First-principles data

Formula	Space group	Case	Theory	Remark	Result	experiment
HfTiTaN3	P-3m1	-	PET-OMAD-S (machine-learned potential)	without LO-TO splitting	maximum zone-center phonon frequency (no LO-TO splitting) 594 1/cm	-
monoclinic Ce2Cl3Br3	Pm, monoclinic	-	PBE	-	E_f -2.1 eV/atom	-
NiCu	P-6m2	on the lattice of NiPt	r2SCAN	-	⟨vF⟩ 3.324 10⁵ m/s; largest on-site spin moment 0.557 μB	-
α-Ti	P63/mmc	+5.4% shear strain between [0001] and [1-100]	GFN1-xTB (tight binding)	-	E_strain 7.478 meV atom⁻¹; shearing stress 2.451 GPa	-
triclinic H12CuSnN2O6	P-1, triclinic	-	rev-vdW-DF2	-	largest on-site spin moment 0.576 μB	-
perovskite-type RbNbO3	Amm2, orthorhombic	-4.5% (001) biaxial strain	HSE06	-	calculated lowest direct bandgap 4.319 eV	-
tetragonal Zn2SeTe	P-4m2, tetragonal	+1% (100) biaxial strain	PBEsol	-	unit-cell edge length c 5.893 Å; theoretical density 5.515 g/cm³; mean nearest-neighbour (NN) spacing 2.513 Å; minimum distance from Te to its nearest neighbors 2.607 Å; longest center-to-vertex distance in the Te coordination polyhedron 2.615 Å; relative change in the (100) interplanar spacing -0.708 %	-
rhombohedral CdSnSb2	R3m, rhombohedral	-	PBE	-	lowest zone-center optical phonon frequency (negative if imaginary) 31.26 1/cm	-
GeSiO4	Pc	-	LDA	-	harmonic average of the effective mass of holes over crystal directions 3.617 m0	-
RuCoAl	Cmcm	-	PBEsol	-	unit cell dimension a 4.178 Å; b-axis length 8.469 Å; unit-cell edge length c 4.241 Å; theoretical density 8.277 g/cm³; mean nearest-neighbour (NN) spacing 2.450 Å; minimum distance from Ru to its nearest neighbors 2.471 Å	-
ScGe2SbS5	P3m1	-	LDA	-	atomic volume 20 Å³/atom	-
hexagonal Sr2Hg2CTe	P-6, hexagonal	same cell size and shape as Ca2Hg2CTe	PBE	-	near-Fermi-level density of states (DOS, window half-width ≈ 0.4 eV) 0.300 states/eV per atom	-
orthorhombic GeTi2O6	C222, orthorhombic	-	optB88-vdW	doubtful	harmonic average of the effective mass of holes over crystal directions 2.342 m0	-
trigonal MgZnSe2	P3m1, trigonal	+1.5% [0001] uniaxial strain	PBEsol	-	lowest zone-center optical phonon frequency (negative if imaginary) 50.70 1/cm; one-third of the trace of the high-frequency dielectric tensor 5.990	-
hexagonal MoPI	P-6m2, hexagonal	-	rev-vdW-DF2	-	E_f 0.0 eV/atom	-
Sr2PbO4	Pbam	-	PBEsol	-	atomic volume 16 Å³/atom	volume 15.47 Å³/atom (diffraction)